Calculated properties

Task: estimate the HISS+SOC result for the (010) surface of BaS3 (space group Aea2) (8.6 Å film).
Answer: calculated smallest direct gap 3.083 eV
In the lab, BaS3 (P-421m) shows an optical gap of 2.6 eV (give or take 0.1, at room temperature, from a Tauc plot of transmittance, on a polycrystalline film).

Q: What does r²SCAN give for Cl6 Ge1 K1 V1 (space group P312)?
A: The volume is 27.9 Å³ per atom.

Task: estimate the r²SCAN result for a neutral potassium vacancy (VK) in B2 K1 O6 Ta1 (space group Pmn2<sub>1</sub>) (supercell of 40 atoms).
Answer: mean outward shift of the defect site's first shell of neighbours 0.176 Å and largest shift of a host atom 0.438 Å

Q: What does PET-OMat-S (machine-learned potential) give for Cu1 In4 Li1 P2 S4 (space group Pmn2<sub>1</sub>)?
A: The elastic Debye temperature is 278.7 K.

Task: estimate the r²SCAN result for a neutral tantalum vacancy (VTa) in Rh1 Ru2 Ta1 (space group P4/mmm) (supercell size: 32 atoms, reference: pure elements).
Answer: formation energy 4.91 eV

Q: What does r2SCAN+D3(BJ) give for Al1 Ca2 Cu4 Zn3 (space group P-4m2)?
A: The density of states within about 0.4 eV of the Fermi level is 0.411 states/eV per atom.

Task: estimate the r2SCAN+D3(BJ) result for a neutral O interstitial in Ba3Sr2Ca (space group Cmmm) (24-atom cell, from the pure elements) (remark: doubtful: it includes the strain energy of another functional's geometry).
Answer: formation energy -5.53 eV

Q: What does PET-MAD-S 1.6 (machine-learned potential) give for Mg1 Ti1 Zn1 (space group P4/nmm)?
A: The elastic constant C44 is 56.71 GPa, the Poisson's ratio (Hill average) is 0.262, the longitudinal speed of sound in a polycrystal is 5.131 km/s, the transverse speed of sound in a polycrystal is 2.912 km/s and the elastic Debye temperature is 370.1 K.

Q: What does PBEsol give for güggenite (MgCu<sub>2</sub>O<sub>3</sub>)?
A: The density of states within about 0.4 eV of the Fermi level is 0.353 states/eV per atom.

Task: estimate the HISS result for the (100) facet of Ir5 Ti1 (space group Cmmm) (thickness t = 7.6 Å).
Answer: work function 5.15 eV

Q: What does TM give for tantalum-site palladium (PdTa) in double perovskite strontium aluminum tantalate (space group Fm-3m) (1 out of 4) (remark: doubtful: it includes the strain energy of another functional's geometry)?
A: The substitution energy is 10.47 eV.

Task: estimate the OFR2 result for Co1 Ge1 Ta1 (space group Pnma) (remark: doubtful: it includes the strain energy of another functional's geometry).
Answer: formation energy -0.42 eV per atom